First-principles data

When La2FeAlO6 (No. 87) (+3% biaxial strain in the (001) plane, other dimensions held) is calculated with PBEsol+U (remark: not the ground state), the largest on-site spin moment is 4.254 μ_B.
We ran HSE06 hybrid DFT on HfTiMoZn (F-43m) and found that its bulk modulus is 150 GPa.
When TiIrRuGe (No. 119) is calculated with r2SCAN meta-GGA, the DOS within ~0.2 eV of E_F is 0.291 states/eV per atom and the mean Fermi speed is 6.175 10⁵ m/s.
When CsKLi2Te2 (P-3m1) is calculated with r2SCAN-L (remark: doubtful: the cell isn't fully relaxed), the hole effective mass m_h* harmonically averaged over directions is 0.965 m₀.
We ran PET-OMat-S (machine-learned potential) on MgCdGe2As4 (I-4) (remark: without LO-TO splitting) and found that its highest-frequency Γ mode without LO–TO splitting is 278 cm^-1.
When ordered MgS0.5Se0.5 (No. 115) (-2.4% uniaxial strain along [001]) is calculated with TASK, the calculated minimum direct band gap is 5.010 eV.
When AgAlO2 (No. 122) is calculated with DFT (PBEsol) (remark: without LO-TO splitting), the highest-frequency Γ mode without LO–TO splitting is 811 cm^-1. When AgAlO2 (3-layer polytype, R-3m) is measured, the highest zone-centre phonon is 711 cm⁻¹ (powder, Raman).
We ran DFT-LDA on Nb2Au (No. 140) and found that its DOS within ~0.2 eV of E_F is 0.969 states/eV per atom.
When 2H-WTe2 (P63/mmc) (+2.4% biaxial strain in the (0001) plane, other dimensions held) is calculated with HSE06 hybrid DFT, the calculated minimum direct band gap is 1.091 eV.
When In4BiSb2Se (No. 121) is calculated with SevenNet-0 (machine-learned potential), the shear modulus (VRH average) is 8.52 GPa, the Hill-averaged Young's modulus is 23.54 GPa, the elastic stiffness coefficient c11 is 43.10 GPa, the elastic stiffness coefficient c12 is 29.60 GPa, the elastic stiffness coefficient c13 is 27.57 GPa and the elastic stiffness coefficient c33 is 42.96 GPa.
When Al2BN2P (Imm2) is calculated with DFT-LDA (remark: doubtful: it includes the strain energy of another functional's geometry), the ΔH_f is -1.02 eV atom⁻¹.
We ran vdW-DF3-opt2 on OsOBr2 (No. 71) (on the lattice of OsOCl2) and found that its DOS within ~0.2 eV of E_F is 0.245 states/eV per atom and its mean Fermi speed is 7.395 10⁵ m/s.